Simulation summary

formula, space group, case, theory, remark, result, observed
Ba3SrCa4Sb4, Amm2, -, r2SCAN, -, average distance between Ba and its 13 nearest neighbours 3.995 Å, -
Sr2As2O2Te3, C2/m, -, PBEsol, without LO-TO splitting, highest-frequency Γ mode without LO–TO splitting 618 cm⁻¹, -
CaZrN2, R-3m, 4 GPa, WC, -, calculated band gap Eg 0.31 eV, -
PbSnTe2, R3m, +1.2% uniaxial strain along [1-100], HISS, -, min. optical phonon freq. at Γ (imag. as negative) 39.52 cm⁻¹, -
IrPS, P213, +3.6% uniaxial strain parallel to [001], r2SCAN, -, calculated Eg (direct) 2.444 eV, -
YZr2Al, P4/mmm, -, r2SCAN, -, ρ_calc 5.468 g/cm^3; avg. NN distance rNN 3.175 Å; lattice constant a 4.494 Å; unit-cell edge length c 4.485 Å; ⟨d⟩ from the Y site to its 12 NNs 3.176 Å, -
tetragonal BaO2, I4/mmm, +1.5% uniaxial strain parallel to [001], revPBE0, -, calculated band gap Eg 4.73 eV, -
MgSiO3, R32, 4 GPa, PBEsol, -, calculated Eg (direct) 5.482 eV, "MgSiO3 (enstatite, Pbca) at ambient pressure: band gap 8.8 eV (300 K, normal-incidence specular reflectance)"
HfTi2SiO8, Cmm2, 1.5 GPa, HSE06, -, calculated band gap Eg 3.42 eV, -
LuSc3S4F4, I4mm, "biaxial ε∥ = +0.75%, (110) plane", SevenNet-0+D3(BJ) (machine-learned potential), -, volume 14.2 Å^3/atom, -
Li2SrBr4, C2/m, -, r2SCAN, -, lattice constant a 13.93 Å; b-axis length 4.506 Å; unit-cell edge length c 7.116 Å; ρ_calc 3.218 g/cm^3; avg. NN distance rNN 2.591 Å; lattice angle β of the conventional cell 103.4 deg, -
YScAu2Ge2, P3m1, -, LDA, -, volume 18.7 Å^3/atom, -
YSeI, Pmmn, -1% biaxial strain in the (001) plane, MACE-MPA-0+D3(BJ) (machine-learned potential), -, energy difference ΔE with respect to the unstrained lattice 1.544 meV atom⁻¹; mean in-plane normal stress in the tension-positive convention -0.719 GPa, -
Ba2IrPdO6, Fm-3m, -, PET-OMat-S (machine-learned potential), not the ground state, volume 14.2 Å^3/atom, -
Y2GaSi2, C2/m, -, r²SCAN-L, -, volume 20.3 Å^3/atom, -
Nb4AlGeC2, P-6m2, -, HSE06, doubtful: it includes the strain energy of another functional's geometry, formation energy -0.66 eV/atom, -
Cu4Ni2Sn3Sb3, R32, -, PET-OMat-S (machine-learned potential), -, bulk modulus B 91 GPa, -
AlB2-type HfB2, P6/mmm, -, r2SCAN, -, density of electronic states g(E) within roughly 0.4 eV on either side of the Fermi level 0.097 states/eV per atom; Drude plasma energy ħω_p averaged over directions 4.833 eV; intraband plasma frequency ωp (E ∥ ab) 4.903 eV; Drude plasma energy ħω_p along the c axis 4.690 eV; orientationally averaged ρλ figure of merit 21.63 10⁻¹⁶ Ω m²; resistivity–mean free path product in the basal plane 21.00 10⁻¹⁶ Ω m², -
Tl2CaF4, I4/mmm, -, HSE06, -, formation energy -2.72 eV/atom, -
Ba2TiPtO6, Fm-3m, -, PBEsol, -, bulk modulus B 182 GPa, -
ScZrNi2, Cmmm, -, PBEsol, -, calculated band gap Eg 0.00 eV, -
V4ZnC2P, P-6m2, -, PET-OMAD-S (machine-learned potential), without LO-TO splitting, highest-frequency Γ mode without LO–TO splitting 701 cm⁻¹, -
TiCo4Cu3, I4/mmm, on the lattice of TiCo4Al3, optB88-vdW, -, density of electronic states g(E) within roughly 0.2 eV on either side of the Fermi level 1.055 states/eV per atom; near-EF spin polarization -78.64 %; maximum site-projected spin moment 0.844 μB, -
wurtzite-stannite Cu2CdSiSe4, -, +2% uniaxial strain parallel to [010], GLLB-SC, -, calculated band gap Eg 1.50 eV, -
Ta2AgGa5, P4/mmm, -, r²SCAN+rVV10+SOC, -, density of electronic states g(E) within roughly 0.2 eV on either side of the Fermi level 0.440 states/eV per atom, -
Pb5SSe2Te2, I4mm, -, MACE-MPA-0 (machine-learned potential), -, volume 32.2 Å^3/atom, -
MoVS2Se2, P-6m2, -, rVV10, -, bulk modulus B 50 GPa, -
CsRb5Au2Br4, C2/m, -, HSE06, -, calculated Eg (direct) 3.753 eV, -
MgCd3SeTe3, P3m1, -, r2SCAN, without LO-TO splitting, highest-frequency Γ mode without LO–TO splitting 264 cm⁻¹, -
CaY2Au3, P4/mmm, -, HSE06, -, density of electronic states g(E) within roughly 0.4 eV on either side of the Fermi level 0.507 states/eV per atom, -
wurtzite SiC, -, -, PBEsol, without LO-TO splitting, highest-frequency Γ mode without LO–TO splitting 826 cm⁻¹, "SiC (3-layer polytype, F-43m): highest zone-centre phonon 795 cm⁻¹ (Raman)"
BaCa2Br6, P-31m, -, PBEsol, -, average electronic part of the relative permittivity 3.162; direction-averaged n(0) 1.778; birefringence (ne − no) -0.020, -